Simulation summary

r²SCAN+rVV10 run on orthorhombic V4Nb2MoWTe16 (Amm2) finished: heat of formation = -0.38 eV atom⁻¹
RPA@r²SCAN run on tetragonal SrCuS2 (P4/mmm) finished: heat of formation = -1.29 eV atom⁻¹
GGA-PBEsol run on yttrium hypocarbide electride finished: volume = 22.3 Å³/atom; vs experimental value: volume = 22.71 Å³/atom (diffraction)
vdW-DF-C09 run on monoclinic MoPtSe3Te (Cm), under an applied pressure of 1.5 GPa finished: electronic density of states near the Fermi level (within about 0.2 eV) = 0.673 states/eV per atom
GGA-PBEsol run on rhombohedral Hf2MnNi3 (R-3m) finished: electronic density of states near the Fermi level (within about 0.2 eV) = 0.874 states/eV per atom, electron spin polarization in an energy window around EF = -35.11 %, maximum spin magnetic moment on a single atom = 2.235 μ_B
rVV10 run on triclinic C8H8Fe2N8O4S2 (P-1), under an applied pressure of 0.5 GPa (remark: doubtful: the cell isn't fully relaxed; without LO-TO splitting) finished: highest optical phonon frequency at Γ = 3141 cm^-1
PET-OMat-S (machine-learned potential) run on orthorhombic Ti3Ni4Ge4 (Immm), (001) biaxial strain, ε∥ = +1%, ε⊥ = 0 finished: E_strain = 2.941 meV per atom, mean biaxial stress (tension positive) = 3.291 GPa
HISS run on orthorhombic Mn4Pt2CuAg (C222), +3% isotropic strain within the (001) plane finished: electronic density of states near the Fermi level (within about 0.2 eV) = 0.279 states/eV per atom, electron spin polarization in an energy window around EF = -3.39 %, maximum spin magnetic moment on a single atom = 4.457 μ_B
rev-vdW-DF2 run on cubic barium vanadium trisulfide (Pm-3m), under an applied pressure of 4 GPa (remark: doubtful) finished: magnetization M = 0.06 μB/atom
PBEsol+DMFT run on orthorhombic SrNiF4 (Cmcm), with the lattice vectors of SrHgF4 finished: computed Eg = 7.00 eV
GGA-PBEsol run on orthorhombic Mg3In2Ge3 (Immm), with the lattice vectors of Mg3In2Sn3 finished: electronic density of states near the Fermi level (within about 0.2 eV) = 0.454 states/eV per atom
HSE06+D3(BJ) run on Ta2W2S7Te (P3m1) (remark: doubtful: it includes the strain energy of another functional's geometry) finished: heat of formation = -0.95 eV atom⁻¹
LDA run on tetragonal strontium tin oxide, under an applied pressure of 6 GPa finished: optical transition energy (median) = 8.995 eV
rev-vdW-DF2 run on tetragonal Zr2GeBiTe2 (P-4m2) finished: heat of formation = -0.66 eV atom⁻¹
HSE run on trigonal PdWS2Se2 (P-3m1) finished: electronic density of states near the Fermi level (within about 0.2 eV) = 0.193 states/eV per atom
rSCAN run on rhombohedral Al6N5Sb (R3) finished: computed Eg = 1.80 eV